Computed values

BaBi$_{2}$O$_{4}$ [P6$_{3}$/mmc] by r²SCANh -> formation energy -1.7 eV per atom
CdSnSeBr$_{2}$ [Pnma] by HSE06 -> computed least direct gap 2.13 eV
LiBaSb [P$\bar{6}$m2] by HSE06 -> computed band gap 1.2 eV
Li$_{3}$Ni$_{2}$O$_{2}$F$_{3}$ [I4/mmm] by r²SCAN+U -> largest atomic moment 1.66 μB, magnetisation 0.00 T, lead of parallel spins over the best other order -79 meV per magnetic atom
Li4RhO4 [P42/mcm], element: Rh by PBEsol+U+V -> mean U by linear response 5.06 eV, mean V to the ligands by linear response 1.38 eV, d share of the valence-band top by PBEsol+U+V 7 %
WSb$_{2}$O$_{6}$ [Pc] by HSE06 -> volume 14 Å³ per atom; vs experiment: WSb2O6 (P-1): volume = 14.04 Å³/atom (295 K, diffraction)
ZrTaN2 [Pnma] by r²SCAN -> magnetic moment 0.0 μB per atom
Fe$_{6}$C [C2/m] by r²SCAN -> density 7.54 g/cm³, energy above competing phases 95 meV/atom, cohesive energy 4.99 eV/atom, states at Fermi level 0.43 per eV per atom
ScMnBe$_{4}$ [P6$_{3}$mc] by r²SCAN -> volume 11 Å³ per atom
EuAuGe [Imm2] by r²SCAN -> density 10.48 g/cm³, energy above competing phases -22 meV/atom, cohesive energy 3.97 eV/atom, states at Fermi level 0.45 per eV per atom
ZrBeB$_{4}$ [Cmmm] by r²SCAN -> magnetic moment 0.0 μB per atom
Li$_{4}$Ba$_{3}$As$_{4}$ [Immm] by PBE -> density 4.56 g/cm³, cohesive energy 3.13 eV/atom, states at Fermi level 0.04 per eV per atom